Calculated properties

GaAlO3 [Cm], -0.8% biaxial strain in the (100) plane
functional: PBE0@PBE
calculated energy gap: 5.87 eV
lab value: GaAlO3 (alloy, R-3c): band gap 6.45 eV (film, XPS energy-loss onset)

monoclinic Li₂CdSiO₄ [C2/m], (001)-plane biaxial strain: -2.4%
functional: DFT (PBE)
calculated energy gap: 2.06 eV

K4ZnP2 [R-3m], on the lattice of K4CdP2
functional: DFT (PBEsol)
calculated energy gap: 0.85 eV

orthorhombic BaCa₂Ti₃O₉ [Cmmm]
functional: AM05
calculated energy gap: 1.82 eV

Cu3TaTe3Se [R3m]
functional: r2SCAN0
calculated energy gap: 2.51 eV

hexagonal ordered AlIn₀.₅Ga₀.₅O₃ [P-6m2]
functional: DFT (PBEsol)
calculated energy gap: 1.96 eV

layered hexagonal aluminum nitride, starting from the P63/mmc structure
functional: GW (G0W0 from PBE)
calculated energy gap: 4.93 eV
lab value: AlN (wurtzite, P63mc): band gap 6.23 eV

YAlBN3 [P3m1]
functional: HSE06 hybrid DFT
calculated energy gap: 2.57 eV

tetragonal ordered Nb₀.₅Ta₀.₅B [P4/mmm]
functional: DFT-LDA
calculated energy gap: 0.00 eV

orthorhombic ScBN₂ [Pna2₁]
functional: HSE06 hybrid DFT
calculated energy gap: 3.05 eV

orthorhombic W₃Ge₂Si₄ [Fmm2], (010)-plane biaxial strain: +0.8%
functional: TPSS
calculated energy gap: 0.00 eV

Na3PS2Se2 [P21]
functional: RPBE
calculated energy gap: 1.58 eV

In4GaPAs4 [R3m]
functional: DFT (PBEsol)
calculated energy gap: 0.00 eV

orthorhombic K₄Ag₂AsBi [Amm2], (001)-plane biaxial strain: +1.5%
functional: DFT-LDA
calculated energy gap: 0.89 eV

YSc4N5 [Immm], +1.5% shear strain between [100] and [010]
functional: r2SCAN meta-GGA
calculated energy gap: 0.34 eV

Mg2Pd3O8 [P63mc], on the lattice of Mg2Ni3O8
functional: HSE06 hybrid DFT
calculated energy gap: 2.68 eV

rock-salt indium monotelluride, under 3 GPa
functional: PBE+D3(BJ)
calculated energy gap: 0.00 eV
lab value: InTe (tetragonal TlSe-type, I4/mcm) at ambient pressure: band gap 0.4 eV (77 K, scanning tunnelling spectroscopy)

Na2MgMn3O8 [R-3m]
functional: HSEsol
calculated energy gap: 2.88 eV

orthorhombic sulfur [Pbam], under 4.5 GPa
functional: DFT (PBEsol)
remark: doubtful
calculated energy gap: 0.00 eV
lab value: S (Fddd) at ambient pressure: band gap 2.65 eV (298 K)

rhombohedral LaBi₂FeO₆ [R3], under 20 GPa
functional: PBE0
calculated energy gap: 3.92 eV

monoclinic NaOH [P21/m], +1.6% uniaxial strain along [001], other dimensions held
functional: HSE06@PBE
calculated energy gap: 4.53 eV

rhombohedral PbSiGe₂ [R3m], -1% [1-100] uniaxial strain
functional: PW91
calculated energy gap: 0.00 eV

rhombohedral Li₂NbBiO₆ [R3], (0001)-plane biaxial strain: +3.6%
functional: revPBE
calculated energy gap: 0.18 eV

tetragonal ordered CaZr₀.₅Ti₀.₅O₃ [P4mm], using the Sr₂ZrTiO₆ cell parameters
functional: RPBE
calculated energy gap: 2.08 eV